How well do first-principles methods describe YCuOSe (P4/nmm)?

### Lattice constant c
| source | value | notes |
|---|---|---|
| r2SCAN meta-GGA | 8.739 Å | calculated |
| DFT (PBEsol) | 8.586 Å | calculated |
| HSE06 hybrid DFT | 8.782 Å | calculated |
| measured | 8.731 Å | tetragonal layered LaCuOS-type, powder XRD |

### Band gap
| source | value | notes |
|---|---|---|
| PBE0 | 3.08 eV | calculated |
| DFT (PBEsol) | 1.32 eV | calculated |
| HSEsol | 2.46 eV | calculated |
| TASK | 2.45 eV | calculated |
| r2SCAN+rVV10 | 1.80 eV | calculated |
| HISS | 2.93 eV | calculated |
| evGW0@r2SCAN | 2.19 eV | calculated |
| LDA (VWN) | 1.28 eV | calculated |
| MS-PBEl | 1.49 eV | calculated |
| HSE06 hybrid DFT | 2.43 eV | calculated |
| r2SCAN meta-GGA | 1.77 eV | calculated |
| DFT (PBE) | 1.20 eV | calculated |
| GW (G0W0@HSE06) | 2.39 eV | calculated |
| DFT-LDA | 1.42 eV | calculated |
| measured | 2.58 eV | optical gap, polycrystal, bulk sample |

### Lattice constant a
| source | value | notes |
|---|---|---|
| r2SCAN meta-GGA | 3.871 Å | calculated |
| HSE06 hybrid DFT | 3.875 Å | calculated |
| DFT (PBEsol) | 3.844 Å | calculated |
| measured | 3.879 Å | tetragonal layered LaCuOS-type, powder XRD |